Formula  Space group  Case  experimental value  Theory  Result
TaSiN3  Pca21  -  -  r²SCAN  theoretical density 7.96 g/cm^3; energy relative to competing phases 193 meV per atom; cohesive energy of the solid 6.48 eV per atom
ZnTa2Zr  Pmma  -  -  r²SCAN  theoretical density 11.78 g/cm^3; energy relative to competing phases 66 meV per atom; cohesive energy of the solid 5.87 eV per atom; total DOS at the Fermi energy 1.03 per eV per atom
Zn2Co3IrS8  P-43m  -  -  r2SCAN, harmonic  r2SCAN frequency of the lowest optical mode at Γ (negative values denote imaginary frequencies) 98 cm^-1; ω_max(Γ) (r2SCAN, no LO-TO splitting) 430 cm^-1; minimum r2SCAN phonon frequency at cell-doubling zone-boundary points (negative if imaginary) 56 cm^-1; phonon ω_min (r2SCAN, negative if imaginary, else 0) 0 cm^-1; maximum phonon frequency (r2SCAN) 430 cm^-1; r²SCAN mean phonon frequency 267 cm^-1
corundum-type Nb2Mg4O9  -  -  -  r²SCAN  electronic part of the relative permittivity at the r²SCAN level 3.80
Ti3AlN5  P63/mmc  -  -  r²SCAN  theoretical bandgap 0.29 eV
InPaO4  C2/c  -  -  r²SCAN  atomic volume 12.7 A^3/atom
tetragonal beta-bismuth oxide  -  -  bulk modulus 38 GPa (powder, synchrotron X-ray diffraction in a diamond anvil cell)  r²SCAN  bulk modulus K 35 GPa
Ti6Mn2N9  P-31m  -  -  r²SCAN  largest atomic magnetic moment 3.87 μB; magnetic polarization J 0.60 T; absolute value of the spin polarization at EF 87 %; energy gain of the FM state over the most stable alternative spin configuration 12.5 meV per magnetic atom
NiIn4C2  P21/m  -  -  r²SCAN  total magnetic moment per atom 0.00 Bohr magnetons per atom
Bi2Te2O7  C2/m  (11-1) surface  -  r²SCAN  surface energy per unit area 0.15 J m-2
Ir2ZnS5  P21/m  -  -  r2SCAN+rVV10  theoretical density 6.99 g/cm^3; cohesive energy of the solid 4.63 eV per atom
PrPt2  Fd-3m  -  -  r²SCAN  Pt d-projected density of states at the Fermi level 0.15 per eV per Pt atom
WRh2O6  P42/mnm  -  -  r²SCAN  total magnetic moment per atom 0.00 Bohr magnetons per atom
NiTcSi2  P21/m  -  -  r²SCAN  theoretical density 6.74 g/cm^3; energy relative to competing phases 135 meV per atom; cohesive energy of the solid 5.48 eV per atom; total DOS at the Fermi energy 0.43 per eV per atom
SnMgLa2Te6  Pmm2  -  -  r2SCAN+rVV10  E_form -1.23 eV per atom
CaCu5-type Fe5Y  -  -  volume 13.90 Å³/atom (diffraction)  r²SCAN  atomic volume 14.9 A^3/atom
CsPbBi  C2221  -  -  HSE06  theoretical smallest valence-to-conduction band separation at the same k-point 1.30 eV; theoretical Eg (with SOC) 0.94 eV
platinum(III) oxide  Cm  -  -  r²SCAN  total magnetic moment per atom 0.00 Bohr magnetons per atom
RuHfZnO6  P-421m  -  -  r²SCAN  theoretical density 7.06 g/cm^3; cohesive energy of the solid 5.42 eV per atom; total DOS at the Fermi energy 0.178 per eV per atom
pentavanadium trisilicide  P63/mcm  -  -  PBEsol, harmonic  PBEsol frequency of the lowest zone-center optical mode (imaginary given as negative) -54 cm^-1; highest zone-centre vibrational frequency in PBEsol neglecting LO–TO splitting 492 cm^-1; PBEsol frequency of the softest cell-doubling mode (negative values denote imaginary modes) 29 cm^-1; largest imaginary phonon frequency from PBEsol (shown as negative, 0 if none) -54 cm^-1; maximum phonon frequency (PBEsol) 492 cm^-1
CrSeI  P3m1  (0001) surface  -  r2SCAN+rVV10  surface energy per unit area 0.19 J m-2
CoSiTe4  C2/m  -  -  r2SCAN+rVV10  E_form -0.05 eV per atom
Ga2SiS5  P1  -  -  r2SCAN+rVV10  total magnetic moment per atom 0.00 Bohr magnetons per atom
FeTaO4  Pca21  -  FeTaO4 (P42/mnm): ordered moment 2.96 μB (for Fe, 77 K)  r²SCAN  largest atomic magnetic moment 3.64 μB; magnetic polarization J 0.00 T; energy gain of the FM state over the most stable alternative spin configuration -327.9 meV per magnetic atom